Calculated properties

α-germanium monoselenide [Pnma], 2D sheet, 2 layers by optB86b-vdW => calculated E_g 1.0 eV [experimental value: GeSe (Pnma): band gap 1.26 eV (nanostructure, 4 layers, diffuse reflectance)]